- Au3Si (Pmmm): MACE-MPA-0 (machine-learned potential) volume 18 Å³ per atom
- SnAuSb (P3m1), 3 GPa: r²SCAN+SOC volume 24 Å³ per atom
- NbSe2Cl2 (C2/m): r²SCAN+D3(BJ) lowest optical phonon at the zone centre (negative if imaginary) 72.52 cm⁻¹
- CrTiZr2Hf2N6 (C2): PBEsol (remark: not the ground state) formation energy -1.6 eV per atom
- ordered In2S2Te0.5Se0.5 (C2/m): r2SCAN lowest optical phonon at the zone centre (negative if imaginary) -55.59 cm⁻¹
- Cu4YLi (F-43m): PBEsol Poisson's ratio (Hill average) 0.353, longitudinal speed of sound in a polycrystal 4.606 km/s, transverse speed of sound in a polycrystal 2.197 km/s, elastic Debye temperature 301.4 K
- La2SeF2Cl2 (R-3m), uniaxially strained by +2.4% along [1-100], zero transverse strain: r²SCAN+D3(BJ) mean distance to the nearest neighbour 2.697 Å, shortest distance from La to its first shell of neighbours 2.437 Å, longest distance from La to its first shell of neighbours 2.478 Å
- MoBr3 (R-3c): r²SCAN+rVV10 (remark: not the ground state) volume 26 Å³ per atom [measured: MoBr3 (Pmmn): volume 28.70 Å³/atom (298 K, diffraction)]
- BiCaBaAsO6 (R3), lattice fixed to that of BaCaBiSbO6: HSE06 calculated smallest direct gap 3.407 eV
- Pd4Mo (R-3m): HSE06 calculated band gap 0.0 eV
- ZnIr2Zr (P4/mmm), (110) plane strained biaxially by -1.5%: r2SCAN (remark: without LO-TO splitting) highest zone-center phonon frequency 235 cm⁻¹
- ordered LiTlS0.5Te1.5 (C2), (001) plane strained biaxially by +1%: PBEsol volume 31 Å³ per atom
- Cu2PtZr (Cmcm): rSCAN (remark: doubtful: it includes the strain energy of another functional's geometry) formation energy -0.5 eV per atom
- Si5C3 (R3m), +2% uniaxial strain along [0001]: PBEsol (remark: doubtful) energy relative to the unstrained cell 2.988 meV/atom
- ordered Cd0.4Zn0.6 (P-3m1), lattice fixed to that of Au2Zn3: r2SCAN density of states within about 0.2 eV of the Fermi level 0.232 states/eV per atom
- 4H-SnS2 (P63mc), at 4 GPa: LDA volume 20 Å³ per atom